Within DFT-r2SCAN, Ag2CuAsS4 (space group I-4) is found to have a computed bandgap energy of 0.59 eV.

Sc4GeS2 (space group Cmcm) was studied in DFT-HSE06, where its computed bandgap energy equals 0.00 eV.

bismuth rhodium iridium sulfide (Bi4Rh3IrS4) (space group R3) was studied in DFT-HSE06, where its computed bandgap energy equals 0.80 eV.

Within DFT-HSE06, Nd2GeS (space group C2/c) (remark: 4f levels left out) is found to have a computed bandgap energy of 0.00 eV.

CaLaIr4Ga4 intermetallic (space group P4/mmm) was studied in DFT-r2SCAN, where its computed bandgap energy equals 0.00 eV.

BaAl2O(BO3)2 (space group R32) was studied in DD-r2SCANH with spin-orbit coupling, where its computed bandgap energy equals 8.83 eV. As measured, it has an optical gap of 6.19 eV.

Within DFT-HSE06, Ba8Sr7RuO2(O2)15 (space group P1) is found to have a computed bandgap energy of 2.06 eV.

Within r2SCANh, Hg8Zn7SnO16 (space group C2/m) is found to have a computed bandgap energy of 1.29 eV.